crystal & symmetry & case & method & remark & result & measured \\
\hline
Ti$_{2}$SnO$_{6}$ & P-31m & - & revTPSS & - & calculated lowest direct bandgap 2.427 eV & - \\
LiO & C2/m & - & DD-r²SCANH & - & calculated lowest direct bandgap 7.328 eV & LiO (P63/mmc): optical gap 3.0 eV (powder, 295 K, UV/Vis diffuse reflectance) \\
CuInSiTe3Se & P1 & - & DFT-HSE06 & - & calculated lowest direct bandgap 1.796 eV; hole effective mass m$_{h}$* harmonically averaged over directions 0.285 m₀ & - \\
Bi$_{2}$TeO$_{6}$ & Ccce & at the lattice parameters of Bi$_{2}$SeO$_{6}$ & DFT-PBEsol & - & calculated lowest direct bandgap 1.147 eV & - \\
hexagonal ZnTe & P6$_{3}$mc & (0001) biaxial strain, ε = +1.2% & r²SCAN0 & - & calculated lowest direct bandgap 3.203 eV & ZnTe (P63mc): band gap 2.3 eV (nanostructure, micro-photoluminescence of single nanowires at room temperature) \\
Ca$_{4}$MgTe$_{5}$ & Immm & (001) biaxial strain, ε = -1% & DFT-r2SCAN & - & calculated lowest direct bandgap 2.221 eV & - \\
RbAlAsH & P3m1 & - & WC & - & calculated lowest direct bandgap 1.992 eV & - \\
NaAu$_{2}$Cl$_{3}$ & I4/mmm & - & DFT-HSE06 & doubtful: it relaxed to a cell whose proportions differ from the given one's by over 8% & calculated lowest direct bandgap 3.496 eV; hole effective mass m$_{h}$* harmonically averaged over directions 1.005 m₀; Voigt–Reuss–Hill shear modulus 6.11 GPa; isotropic Young's modulus in the Voigt–Reuss–Hill (VRH) scheme 15.94 GPa; elastic stiffness coefficient c$_{11}$ 5.05 GPa; elastic stiffness coefficient c$_{12}$ 3.03 GPa & - \\
SrLuAgSe$_{3}$ & Cmcm & at the lattice parameters of SrLaAgSe$_{3}$ & DFT-HSE06 & - & calculated lowest direct bandgap 2.439 eV & - \\
CaSn$_{2}$Se$_{3}$ & Immm & [001], [010] shear strain component = +2.25% & DD-RSH-CAM & - & calculated lowest direct bandgap 0.840 eV & - \\
GeSi$_{5}$C$_{6}$ & R3 & - & DD-r²SCANH & - & calculated lowest direct bandgap 3.904 eV & - \\
Al$_{3}$NPAs & P3m1 & at 8 GPa & DFT-HSE06 & - & calculated lowest direct bandgap 0.241 eV & - \\
Mg$_{4}$SiGeO$_{8}$ & P3m1 & - & DFT-HSE06 & - & calculated lowest direct bandgap 5.917 eV & - \\
Pb$_{2}$Sn$_{2}$SeTe$_{3}$ & R3m & (0001) biaxial strain, ε = +0.5% & DFT-HSE06 & doubtful: the cells may differ in a second way, such as a distortion that only some of them made, so their differences needn't come from the stated change & calculated lowest direct bandgap 0.594 eV & - \\
ordered Ca$_{0.5}$Ba$_{0.5}$Se & R-3m & - & DFT-HSE06 & - & calculated lowest direct bandgap 3.374 eV & - \\
Ba$_{2}$AgP & R-3m & - & LDA (VWN) & - & calculated lowest direct bandgap 0.750 eV & - \\